First-principles data

Compound	Symmetry	System	Theory	Remark	Result	experiment
GeS	R-3m	-	HSEsol+SOC	-	calculated minimum direct energy gap 0.728 eV	GeS (Pnma): smallest direct gap = 1.6 eV (single crystal, room-temperature absorption)
Ga3AlPAs3	Pmm2	+1.5% biaxial strain in the (001) plane	mBEEF	doubtful: the cell may not be fully relaxed	calculated minimum direct energy gap 1.260 eV	-
Al4CO4	Cmc21	+1% uniaxial strain along [010]	DFT (PBEsol)	-	calculated minimum direct energy gap 3.883 eV	-
As3SbSiSnZn2	P1	-	HSE06 hybrid DFT	-	calculated minimum direct energy gap 1.020 eV; reciprocal of the direction-averaged inverse hole effective mass 0.141 mₑ	-
bct Si	I4/mmm	at 6 GPa	GW (G₀W₀@r2SCAN)	-	calculated minimum direct energy gap 0.854 eV	Si (Fd-3m) at ambient pressure: smallest direct gap = 3.34 eV (at zone centre)
CsRbAuSb	P21/m	-	HSE06 hybrid DFT	-	calculated minimum direct energy gap 1.525 eV	-
Bi2NaO6Sc	R3	-	r2SCAN meta-GGA	-	calculated minimum direct energy gap 1.122 eV	-
Li2PtO3	C2/m	+0.75% uniaxial strain along [100]	r2SCAN meta-GGA	-	calculated minimum direct energy gap 2.444 eV	unstrained Li2PtO3 (C2/m): band gap = 2.3 eV (UV-visible reflectance)
ScAlO3	P21/m	+3% biaxial strain in the (100) plane	r2SCAN meta-GGA	-	calculated minimum direct energy gap 5.486 eV	-
Rb2CaMgAs2	P-4m2	-	r2SCAN meta-GGA	-	calculated minimum direct energy gap 1.685 eV	-
Ag2Ga2SSeTe2	C2	(001) in-plane biaxial strain of -0.5%	evGW0@r2SCAN	-	calculated minimum direct energy gap 1.484 eV	-
GaIn6N8Y	P3m1	-	DFT (PBEsol)	-	calculated minimum direct energy gap 0.189 eV	-
monoclinic O2Zr	-	at 10 GPa	DFT (PBEsol)	-	calculated minimum direct energy gap 4.141 eV	O2Zr (monoclinic, P21/c) at ambient pressure: smallest direct gap = 5.3 eV (electron energy loss spectroscopy)
F3O4PSn3	P1	using the Ge3PO4F3 cell parameters	HSE06 hybrid DFT	-	calculated minimum direct energy gap 4.685 eV	unstrained F3O4PSn3 (R3): band gap = 4.31 eV (powder, 295 K, diffuse reflectance)
rock-salt CaTe	-	(110) in-plane biaxial strain of +1.5%	DFT (PBEsol)	-	calculated minimum direct energy gap 2.340 eV	-
ClLiORb2	P4/mmm	-	rSCAN	-	calculated minimum direct energy gap 2.641 eV	-